Task: estimate the r2SCAN result for Zr₃AgC (Cmcm).
Answer: E_f -0.48 eV per atom

Q: What does r²SCAN+U give for NaCuCrCl₆ (C2)?
A: The E_f is -1.32 eV per atom.

Task: estimate the r²SCAN+rVV10 result for Ca2TeSe (P4/mmm).
Answer: E_f -2.08 eV per atom

Task: estimate the r²SCAN+rVV10 result for C8H5NO6 (C2/c).
Answer: E_f -0.45 eV per atom

Task: estimate the r2SCAN result for Mg₅Au₄Ge (P4/mmm).
Answer: E_f -0.49 eV per atom

Task: estimate the r2SCAN result for Pt5GaSi (P4/mmm).
Answer: E_f -0.58 eV per atom

Task: estimate the r2SCAN result for Hf₆MoIr₅ (Cmmm).
Answer: E_f -0.90 eV per atom

Task: estimate the r2SCAN result for KEuP₄O₁₂ (P2₁).
Answer: E_f -2.56 eV per atom

Q: What does r2SCAN give for Sr₄PtCu₃ (Pmm2)?
A: The E_f is -0.28 eV per atom.

Task: estimate the r2SCAN result for CaLa₃Rh₈ (R3m).
Answer: E_f -0.66 eV per atom

Q: What does r2SCAN give for HgRhPuO₆ (P-31c)?
A: The E_f is -1.48 eV per atom.

Q: What does r²SCAN+rVV10 give for VSe₂ (P-6m2)?
A: The E_f is -0.85 eV per atom.

Task: estimate the r2SCAN result for La2InSn5 (Pbam).
Answer: E_f -0.58 eV per atom

Q: What does r²SCAN+rVV10 give for C₁₃H₉NO₃ (P-1)?
A: The E_f is -0.12 eV per atom.

Q: What does r²SCAN+rVV10 give for CrSCl (Pmmn)?
A: The E_f is -1.30 eV per atom.

Q: What does r2SCAN give for Mg₆MnS₈ (Fm-3m)?
A: The E_f is -1.48 eV per atom.

Q: What does r2SCAN give for Nb₂Cr₃Ga (R-3m)?
A: The E_f is -0.04 eV per atom.

Q: What does r2SCAN give for TaNbCu₂Al₂ (Amm2)?
A: The E_f is -0.31 eV per atom.

Task: estimate the r2SCAN result for K₂GeF₆ (P6₃mc).
Answer: E_f -3.00 eV per atom
Experiment gives K2GeF6 (P-3m1) a formation enthalpy of -2603 kJ/mol (at 298 K, by solution calorimetry).

Task: estimate the r2SCAN result for Ba₂Zn₃Al₄Si (P-4m2).
Answer: E_f -0.27 eV per atom

Q: What does r²SCAN+rVV10 give for In₃PTe₃ (Pmn2₁)?
A: The E_f is -0.38 eV per atom.

Task: estimate the r²SCAN+U+rVV10 result for Cs₂NaVBr₆ (Fm-3m).
Answer: E_f -1.65 eV per atom

Q: What does r²SCAN+rVV10 give for Rb₅O₂I (Cmcm)?
A: The E_f is -1.23 eV per atom.

Task: estimate the r2SCAN result for La₂MgHfO₆ (R-3).
Answer: E_f -3.62 eV per atom